Calculated properties

According to PBE0@PBE, the tetragonal Cd2ZnS2Se (100) surface in #119 (4.1 Å film) has a calculated bandgap of 3.64 eV.
At the r²SCAN+rVV10 level, a two-dimensional (2D) nanosheet of monoclinic In4TeSeS2 in #8 (2 layers) shows a calculated bandgap of 1.47 eV.
At the HSE06@PBE level, a two-dimensional (2D) nanosheet of orthorhombic W2Se3Te in #31 (2 layers) shows a calculated bandgap of 1.50 eV.
According to PBE0@PBE, a two-dimensional (2D) nanosheet of SnGeHf2O6 has a calculated bandgap of 5.10 eV.
According to mBJ, monoclinic GaAl5Sb6 in #6 has a calculated bandgap of 1.44 eV.
According to HSE06@PBE, the (11-20) surface of wurtzite ZnTe in P63mc (8.6 Å film) has a calculated bandgap of 2.98 eV. As measured, ZnTe (P63mc) has an optical gap of 3.13 eV (nanostructure, 1.5 nm, (11-20) face, UV-Vis absorption).
According to DFT (PBEsol), triclinic GST (Ge2Sb2Te5) in #2 has a calculated bandgap of 0.00 eV. When Ge2Sb2Te5 (amorphous) is measured, the optical gap is 0.7 eV (approximate).
At the r²SCAN+rVV10 level, the rhombohedral Ga2In3As5 (11-20) surface in #160 (8.4 Å film) shows a calculated bandgap of 1.29 eV.
At the HSE06@PBE level, wurtzite zinc oxide in #186 shows a calculated bandgap of 2.46 eV. In experiments on it, the band gap is 3.2 eV (wurtzite).
At the DFT (PBEsol) level, the tetragonal HfZrS4 (100) surface in #119 (10.1 Å film) shows a calculated bandgap of 0.89 eV.
At the HSEsol level, the 2H-silicon carbide (10-10) surface (8.0 Å film, hydrogen-capped) shows a calculated bandgap of 3.90 eV. As measured, bulk SiC (2H, P63mc) has a band gap of 3.3 eV (298 K, indirect, approximate).
According to hybrid DFT (HSE06), pretulite (scandium phosphate) has a calculated bandgap of 6.79 eV. Experimentally, it has an optical gap of 7.5 eV (powder, exciton peak in VUV luminescence excitation spectrum).
At the DFT (PBE) level, the orthorhombic SnSi (100) surface in #51 (6.4 Å film, hydrogen-capped) (remark: doubtful: so small a gap may close between the k-points) shows a calculated bandgap of 0.02 eV.
According to WC, a slab cut parallel to the (110) plane of cobalt monosilicide (CoSi) (about 10 Å thick, with Ir for the outermost Co) has a calculated bandgap of 0.00 eV.
At the DFT (PBE) level, the (110) surface of tetragonal sodium tetrasulfide (NaS2) in #122 (10.3 Å film) shows a calculated bandgap of 1.81 eV.
According to revPBE, Fe3NiB2 in Fmm2 has a calculated bandgap of 0.00 eV.
At the PBE+D3(BJ) level, the (001) surface of petříčekite (copper diselenide) (9.5 Å film) shows a calculated bandgap of 0.00 eV. As measured, bulk CuSe2 (phase not stated) has a band gap of 0 eV (a metal, no gap).
According to RPBE, the tetragonal SrNi2As2 (101) surface in #139 (3.8 Å film) (remark: doubtful: the gap is so narrow that the bands may be crossed or inverted) has a calculated bandgap of 0.11 eV. In experiments on bulk SrNi2As2 (I4/mmm), the band gap is 0 eV (a metal, no gap).
According to DFT (r2SCAN), rhombohedral ScTiBiAlO6 in #146 has a calculated bandgap of 0.00 eV.
According to DFT (PBEsol), a two-dimensional (2D) nanosheet of monoclinic ZrSnS4 in #10 (3 layers) (remark: doubtful: the gap is so narrow that the bands may be crossed or inverted) has a calculated bandgap of 0.07 eV.
At the DFT (PBE) level, InAlGaN3 in Cm shows a calculated bandgap of 1.20 eV.
At the HSE06+D3(BJ) level, cubic MgZnAl4O8 in #216 shows a calculated bandgap of 6.66 eV.
At the HSE06@PBE level, the (11-20) surface of Zn2SSe in R3m (7.8 Å film) shows a calculated bandgap of 3.28 eV.
According to DFT (r2SCAN), a slab cut parallel to the (11-20) plane of HfAl (about 8 Å thick) has a calculated bandgap of 0.00 eV.